DFT results

With DFT (r2SCAN), we obtain for orthorhombic Au4Ca2Ba (space group Immm) a ΔHf of -0.8 eV/atom. Measurements on Ca2Si2O5(OH)2·H2O (Fdd2) find a volume of 10.29 Å³/atom (diffraction). Calculations on suolunite (Ca2Si2O5(OH)2·H2O) (space group Fdd2) with DFT (r2SCAN) yield a cell volume per atom of 10 Å3/atom. With DFT (r2SCAN), we obtain for NaAuS (space group Cmcm) an ε_elec from r2SCAN of 5.20. With r2SCAN, for the best-conducting or the mean polarisation, we obtain for tetragonal GaSc2CaC (space group P4/mmm) a lowest plasmon energy (best-conducting or mean polarization) of 13.42 eV. With DFT (r2SCAN), we obtain for MgBeSi (space group P-6m2) a minimum over directions of the r2SCAN phonon-limited resistivity ρ at 300 K of 8.23 μΩ cm, a ρ_max/ρ_min over crystal directions in r2SCAN of 2.04, a phonon contribution to the resistivity at 77 K (Ziman formula, r2SCAN meta-GGA) of 1.40 μΩ cm, a temperature coefficient of resistivity (TCR) due to electron-phonon scattering at 300 K, calculated with r2SCAN of 0.41 % per K, an electron transport lifetime τtr at 300 K (Drude model, r2SCAN) of 8.5 fs and a r2SCAN plasma frequency of 6.80 eV. With r2SCAN+rVV10, we obtain for Mn4SeS3 (space group P4/mmm) a computed bandgap energy of 1.5 eV. Measurements on Sb2S3 (Pnma) find a refractive index of 3.308 (at 1550 nm, crystalline state, ellipsometry) and a size of the birefringence of 0.61 (stibnite, single crystal, at 610 nm, difference of two measured principal indices). With r2SCAN, of the electrons alone, at long wavelengths, we obtain for stibnite (Sb2S3) (space group Pnma) an index of refraction (n) of 3.155 and a birefringence Δn of 0.946. With DFT (r2SCAN), we obtain for cubic SnHg3Rh4 (space group Im-3m) a cell volume per atom of 17 Å3/atom. With PBEsol, at 300 K with vibrations, we obtain for rhombohedral CaC6 a PBEsol volume at 300 K including vibrational effects of 10.39 Å3/atom. With DFT (r2SCAN), we obtain for tetragonal Tl4La3Ge (space group I4/mcm) a ΔHf of -0.6 eV/atom. With PBEsol, at 300 K with vibrations, we obtain for cubic Al4RuNi3 (space group Im-3m) a PBEsol volume at 300 K including vibrational effects of 12.28 Å3/atom. With a learned potential (on structures that it relaxed and DFT didn't), we obtain for NaSnP (space group R3m) (ion: Na, by: vacancy, directions: 1) a Na vacancy migration barrier from a machine-learned potential of 0.34 eV.